Computed values

Calculations on FePd3 (R-3m) with rSCAN yield a magnetic moment per atom of 1.11 μ_B/atom. Experiment gives FePd3 (phase not stated) a saturation moment per atom of 1.09 μB (atomically ordered, extrapolated to 0 K and infinite field, magnetic induction). Calculations on PbGe3Si (#44) (+3% strain along the [010] axis, no transverse cell relaxation) with HSE06 yield a density of electronic states g(E) within roughly 0.2 eV on either side of the Fermi level of 0.036 states/eV per atom, an E_strain of 8.183 meV atom⁻¹ and a uniaxial stress σ (positive in tension) of 3.272 GPa. With HSE06, we obtain for strontium cadmium silicide (SrCdSi) (#194) (constrained to the SrAgSi lattice) (remark: without LO-TO splitting) a maximum zone-center phonon frequency (no LO-TO splitting) of 328 cm^-1. With mTASK, we obtain for Ga (#63) (under an applied pressure of 6 GPa) a calculated electronic band gap of 0.00 eV. Experiment gives Ga (Cmce) at ambient pressure a band gap of 0 eV (a metal, no gap). Calculations on Fe4CoNiB4 (C2/m) with PET-OMat-S (machine-learned potential) (remark: doubtful: the cell and its end members may not have kept one structure) yield a mixing enthalpy with respect to Cmmm Fe2NiB2 and Cmmm Fe2CoB2 of -1.215 meV atom⁻¹. Calculations on molybdenum nitride (MoN2) (#187) (under an applied pressure of 5 GPa) with r2SCAN yield a calculated electronic band gap of 1.09 eV. Calculations on MgCdSTe (#25) (-2.25% (100) biaxial strain) with r2SCAN (remark: without LO-TO splitting) yield a maximum zone-center phonon frequency (no LO-TO splitting) of 340 cm^-1. With HSE06, we obtain for YZrCu2In2 (P-6m2) a lowest q = 0 optical phonon frequency ν_opt (minus sign if imaginary) of 80.19 cm^-1. With HSE06, we obtain for Bi2Te2Se (Immm) a calculated direct gap E_g,dir of 0.621 eV. Experimentally, Bi2Te2Se (R-3m) has a band gap of 0.3 eV (n-type). Calculations on titanium aluminum hydride (TiAlH6) (#148) with HSE06 (remark: doubtful: a missing or small moment may come from starting with too little spin, or none) yield a lowest q = 0 optical phonon frequency ν_opt (minus sign if imaginary) of -358.3 cm^-1. With PET-MAD-S 1.6 (machine-learned potential), we obtain for strontium copper gallium nitride (SrCuGaN) (#129) (remark: without LO-TO splitting) a maximum zone-center phonon frequency (no LO-TO splitting) of 732 cm^-1. Calculations on γ′-AlNi3 (#221) (+2% strain applied along the [001] axis) with EAM (force field) yield a lowest q = 0 optical phonon frequency ν_opt (minus sign if imaginary) of 209.8 cm^-1. Calculations on barium ruthenium phosphide (BaRuP) (#129) with r2SCAN+D3(BJ) yield a formation energy of -0.97 eV/atom. Calculations on LaYGaZn (F-43m) with OFR2 yield a density of electronic states g(E) within roughly 0.2 eV on either side of the Fermi level of 0.821 states/eV per atom and a mean magnitude of the group velocity on the Fermi surface of 2.938 10⁵ m/s. With CAM-B3LYP+SOC, we obtain for CsAgPo (P4/nmm) (+2% biaxial strain in the (001) plane) (remark: without LO-TO splitting) a maximum zone-center phonon frequency (no LO-TO splitting) of 79 cm^-1. Calculations on intermetallic Zn3Al (#221) with LDA yield a density of electronic states g(E) within roughly 0.4 eV on either side of the Fermi level of 0.284 states/eV per atom. Calculations on magnesium cadmium zinc selenide (Mg2Cd3ZnSe6) (#115) with PET-MAD-S 1.6 (machine-learned potential) yield a C44 of 26.16 GPa, a Poisson's ratio (Hill) of 0.335, a longitudinal wave velocity of the polycrystalline aggregate of 3.958 km/s, a transverse elastic wave velocity in the polycrystal of 1.974 km/s and a Debye temperature Θ_D from the average sound velocity of 220.2 K. With SG4, we obtain for intermetallic TaRuCo (#194) a density of electronic states g(E) within roughly 0.2 eV on either side of the Fermi level of 0.652 states/eV per atom. With HSE06, we obtain for SrPdMg (P-6m2) a calculated electronic band gap of 0.00 eV. With AM05, we obtain for strontium copper phosphide (SrCuP) (#194) (constrained to the BaCuP lattice) a calculated electronic band gap of 0.00 eV. With HISS, we obtain for intermetallic WRuNi2 (#119) a cell volume per atom of 12.3 Å³/atom. With vdW-DF3-opt2, we obtain for GeO2 (#33) a cell volume per atom of 14.8 Å³/atom. Measurements on GeO2 (P42/mnm) find a volume of 9.20 Å³/atom (diffraction). With PET-MAD-S 1.6 (machine-learned potential), we obtain for Hf4SiGe3 (#6) a formation energy of -0.72 eV/atom. Calculations on SnGaRh6Ca2Ge2 (#187) with r2SCAN+D3(BJ)+SOC yield a density of electronic states g(E) within roughly 0.4 eV on either side of the Fermi level of 0.454 states/eV per atom. With EAM (force field), we obtain for Pd4Au (Immm) (+1.5% biaxial strain in the (010) plane) (remark: without LO-TO splitting) a maximum zone-center phonon frequency (no LO-TO splitting) of 193 cm^-1. Calculations on Zn3S2Te (P63mc) with PBEsol yield a B_0 of 65 GPa. Calculations on indium gold antimonide (InAuSb2) (#156) with PBEsol yield a lowest q = 0 optical phonon frequency ν_opt (minus sign if imaginary) of 25.79 cm^-1. Calculations on lithium gallium selenide (LiGaSe2) (#115) (constrained to the LiGaS2 lattice) with PBE0 yield a calculated electronic band gap of 3.60 eV. When unstrained LiGaSe2 (Pna21) is measured, the band gap is 3.3 eV (powder, diffuse reflectance). Calculations on barium sulfide (BaS2) (#140) (+0.5% (001) biaxial strain) with r2SCAN yield an E_strain of 0.323 meV atom⁻¹ and a mean in-plane stress (negative in compression) of 0.472 GPa. With r2SCAN, we obtain for tin nitride (Sn3N4) (#62) an electron band mass of 0.11 mₑ. With HSE06, we obtain for Au4In7Pd (P-43m) a calculated electronic band gap of 0.00 eV. Calculations on SnGe2SiO8 (#10) with PBE0 yield a calculated direct gap E_g,dir of 4.650 eV.